Ag2AlF5 (Immm), (010) surface, 14.0 Å film
functional: hybrid DFT (HSE06)
calculated smallest direct gap: 3.246 eV

Sc6AgTe2(10-10) surface (P-62m), 6.7 Å thin film
functional: rev-vdW-DF2
density of states within about 0.2 eV of the Fermi level: 1.552 states/eV per atom

KBiTe2(10-10) surface (R-3m), 6.5 Å thin film
functional: DFT (r2SCAN)
mean distance to the nearest neighbour: 3.108 Å
distance between the film's outermost nuclei: 6.296 Å
shortest distance between two atoms: 2.810 Å

Cu2Al5, (101) film, about 8 Å thick, with Co for the outermost Cu
functional: hybrid DFT (HSE06)
calculated band gap: 0.0 eV

Hf3GaN (Cmcm), neutral Hf vacancy (V_Hf) (15-fold site), 30 atoms per supercell, pure elements as reference
functional: DFT (r2SCAN)
formation energy: 3.2 eV

CoNi5 (P-6m2), (11-20) surface, 6.1 Å film
functional: DFT-PBEsol
net magnetic moment: 0.9 μB per atom

Mg2PbF6 (P-31m)
functional: HSEsol
calculated smallest direct gap: 6.671 eV

Li3TbBi2 (P-3m1)
functional: SevenNet-0 (machine-learned potential)
volume: 23 Å³ per atom
lab value: volume 22.48 Å³/atom (200 K, diffraction)

TiO2 (P3121), Cl at the O position (Cl_O), 1-in-18 replacement
functional: DFT (r2SCAN)
net spin moment of the cell: 0.990 μB
largest spin moment on one atom: 0.323 μB

In2Al4N3P3 (Cm)
functional: OFR2
density of states within about 0.4 eV of the Fermi level: 0.100 states/eV per atom

Sr2Sb(100) surface (I4/mmm), 9.9 Å thin film
functional: WC
remark: doubtful: it includes the strain energy of another functional's geometry
surface energy: 0.6 J/m²

YIr3 (C2/m), (100) surface, 12.9 Å film
functional: DFT-PBEsol
work function: 4.5 eV

ScNiPt3Au (R3m)
functional: MACE-MPA-0 (machine-learned potential)
remark: doubtful: the cell and its end members may not have kept one structure
energy of mixing from ScNi4Au and ScPt4Au in the F-43m structure: -54.80 meV/atom

V2MoCr (P4/mmm), neutral vanadium vacancy (Vac_V), 32 atoms per supercell, pure elements as reference
functional: hybrid DFT (HSE06)
remark: doubtful: it includes the strain energy of another functional's geometry
formation energy: 3.9 eV

K3H2GeNO3 (P-1), In at the Ge position (In_Ge), 1-in-4 replacement
functional: hybrid DFT (HSE06)
calculated widest gap near the Fermi level: 2.579 eV
calculated gap between filled and empty levels: 1.823 eV
net spin moment of the cell: 1 μB
largest spin moment on one atom: 0.532 μB

In2Ga2Se3Te, neutral Se vacancy (V_Se) (site 3 of 3) in a sheet, 32 atoms per supercell, pure elements as reference
functional: r2SCAN+D4+SOC
remark: doubtful: it includes the strain energy of another functional's geometry
formation energy: 2.4 eV

Zn5S2SeTe2(11-20) surface (R3m), 6.0 Å thin film
functional: DFT-PBEsol
ionization potential: 5.6 eV

Ag2FeGeSe4 (Pmn21)
functional: DFT-PBEsol
lattice constant a: 7.881 Å
lattice constant b: 7.185 Å
lattice constant c: 6.704 Å

La3PtTe2(100) surface (I4/mmm), 6.7 Å thin film
functional: DFT-PBEsol
work function: 3.0 eV

ZrNiCuAl (F-43m), (110) surface, 4.3 Å film
functional: mTASK
calculated smallest direct gap: 0.462 eV

PtAu3, thin (11-20)-oriented layer, roughly 7 Å in thickness, a {110} face of the cubic parent, outermost gold substituted with lithium
functional: DFT-PBEsol
mean distance to the nearest neighbour: 2.635 Å
height between the outermost atoms: 5.397 Å
distance from a replaced site to the nearest atom of the rest of the film: 2.613 Å

Ti5Co(10-10) surface (P63/mmc), 4.7 Å thin film
functional: DFT-PBEsol
surface energy: 1.9 J/m²

RbSe (P31m)
functional: DFT (r2SCAN)
lattice constant a: 9.347 Å
lattice constant c: 6.246 Å

TaFe4Zn (F-43m)
functional: DFT (r2SCAN)
lattice constant a: 6.734 Å

NbAu2 (P6/mmm), Ti substituting for Nb, 1 in 9
functional: SG4
density of states within about 0.4 eV of the Fermi level: 0.349 states/eV per atom

CaY2Al9 (R-3m), W substituting for Ca, 1 in 4
functional: r2SCAN+SOC
remark: doubtful: it includes the strain energy of another functional's geometry
substitution energy: 2.7 eV

Zr2TaNb3N6 (Pm)
functional: DFT (r2SCAN)
density of states within about 0.4 eV of the Fermi level: 0.321 states/eV per atom

CaAg2GeS4 (I222)
functional: hybrid DFT (HSE06)
mean electron effective mass: 0.26 electron masses

Hf2CuSi4 (Cmcm), (001) surface, 7.3 Å film
functional: HISS
remark: doubtful: it includes the strain energy of another functional's geometry
surface energy: 2.0 J/m²

Zr6N5O (C2/m)
functional: DFT-PBEsol
density of states within about 0.4 eV of the Fermi level: 0.349 states/eV per atom
shear modulus (Hill average): 141.2 GPa
Young's modulus (Hill average): 357.4 GPa
highest zone-centre vibration of the computed cell: 552.9 cm⁻¹
Poisson's ratio (Hill average): 0.266
longitudinal speed of sound in a polycrystal: 7.722 km/s

Sc10Ge4N3 (I4/mmm), neutral Ge vacancy (V_Ge) (12-fold site), 34 atoms per supercell, pure elements as reference
functional: r2SCAN+D3(BJ)
formation energy: 4.2 eV

Nb3N2(10-11) surface (R-3c), 4.3 Å thin film
functional: HISS
calculated band gap: 0.0 eV